We ran MEAM (force field) on CrCoNi₃ (space group Cm) and found that its G_Hill is 75.25 GPa, its aggregate Young's modulus Y (VRH) is 199.6 GPa, its maximum zone-centre vibrational frequency of the computational cell is 297.1 cm⁻¹, its ΔE_mix vs. I4/m CrCo₄ and I4/m CrNi₄ is -2.736 meV atom⁻¹, its Poisson's ratio (Voigt–Reuss–Hill average) is 0.326 and its aggregate compressional wave velocity V_P is 5.829 km s⁻¹.

When GaAl3P3Sb (space group Cm) is calculated with optB88-vdW, the volume per atom is 22.9 Å3/atom.

When ordered MgS₀.₂₅Te₀.₅Se₀.₂₅ (space group Pm) is calculated with DFT (PBEsol), the average electronic part of the relative permittivity is 5.175 and the n_avg (long-wavelength limit, mean over directions) is 2.275.

When CaCd₂ZnTe₄ (space group R3m) is calculated with DFT (LDA), the hole conductivity effective mass (directional harmonic mean) is 0.340 mₑ.

When ZrAl2Si2 (space group P-3m1) is calculated with r2SCAN-L, the heat of formation is -0.22 eV atom⁻¹.

We ran TM on KMg2Cd2As3 (space group R-3m) and found that its volume per atom is 24.9 Å3/atom.

We ran DFT (PBEsol) on SrYAu₂Ga₂ (space group P-3m1) and found that its (ρλ)_ab is 15.74 10⁻¹⁶ Ω m², its c-axis resistivity–mean free path product is 17.98 10⁻¹⁶ Ω m², its Poisson's ratio (Voigt–Reuss–Hill average) is 0.270, its aggregate compressional wave velocity V_P is 3.647 km s⁻¹, its v_t (polycrystal) is 2.047 km s⁻¹ and its Debye temperature Θ_D from the average sound velocity is 241.2 K.

As measured, unstrained MgTe (F-43m) has a band gap of 3.5 eV (quoted in the Experimental column of Table 1). When zinc-blende MgTe (+1.6% equibiaxial strain in (001), other strain components zero) is calculated with vdW-DF-cx, the calculated band gap E_g is 2.29 eV.

We ran BEEF-vdW on Mg₂ZnC₃N₆ (space group C2/m) (at 16 GPa) and found that its volume per atom is 9.6 Å3/atom.

We ran DFT (PBEsol) on Ti₂Al (space group P-62m) and found that its DOS near E_F (about ±0.2 eV) is 0.711 states/eV per atom.

We ran PET-OMat-S (machine-learned potential) on ordered Ga₀.₄Sc₀.₄Al₀.₂N (space group R3m) (at 3 GPa) and found that its volume per atom is 10.1 Å3/atom.

We ran MS-PBEl on VFeSb (space group P63/mmc) and found that its DOS near E_F (about ±0.2 eV) is 0.907 states/eV per atom.

We ran DFT (r2SCAN) on RbKPdBr₄ (space group Pmmm) (at 6 GPa) and found that its lowest optical phonon frequency at Γ (imaginary shown as negative) is 78.98 cm⁻¹.

We ran MACE-MPA-0 (machine-learned potential) on Mg₄P₆As₁₂S (space group I-43m) and found that its heat of formation is 0.08 eV atom⁻¹.

When Hf2ScN (space group P63/mmc) (+2.4% uniaxial strain along [11-20]) is calculated with DFT (LDA), the DOS near E_F (about ±0.2 eV) is 1.033 states/eV per atom.

Measurements on unstrained MgSe (zincblende, F-43m) find a band gap of 4.0 eV. We ran DD-r2SCANH on rock-salt MgSe (+1.2% axial strain in the [001] direction) and found that its calculated lowest direct band-gap energy E_dir is 4.229 eV.

We ran DFT (LDA) on TaMoIrPt (space group Pmmm) and found that its calculated band gap E_g is 0.00 eV.

When SnTe₂ (space group Pnnm) is calculated with rev-vdW-DF2, the calculated band gap E_g is 0.00 eV.

When CoCu₅ (space group P4/mmm) is calculated with MACE-MPA-0 (machine-learned potential), the elastic stiffness coefficient c44 is 83.65 GPa, the Poisson's ratio (Voigt–Reuss–Hill average) is 0.332, the aggregate compressional wave velocity V_P is 4.856 km s⁻¹, the v_t (polycrystal) is 2.434 km s⁻¹ and the Debye temperature Θ_D from the average sound velocity is 356.4 K.

We ran LDA (VWN) on Ti4SiC3 (space group Pm-3m) (remark: doubtful: it includes the strain energy of another functional's geometry) and found that its ΔE_mix vs. Fm-3m TiC and Fm-3m TiSi is 369.0 meV atom⁻¹.

When Zr2CB (space group Pmma) is calculated with SevenNet-0 (machine-learned potential), the lowest optical phonon frequency at Γ (imaginary shown as negative) is 109.6 cm⁻¹.

When VIrRh₂ (space group P4/mmm) is calculated with PET-OMAD-S (machine-learned potential), the maximum zone-centre vibrational frequency of the computational cell is 270.5 cm⁻¹ and the ΔE_mix vs. Pm-3m VIr₃ and Pm-3m VRh₃ is -3.787 meV atom⁻¹.

We ran sX-LDA on Cu₅In (space group C2/m) and found that its calculated band gap E_g is 0.00 eV.

When V₄FeMo₃ (space group Fmmm) is calculated with HISS, the volume per atom is 13.4 Å3/atom.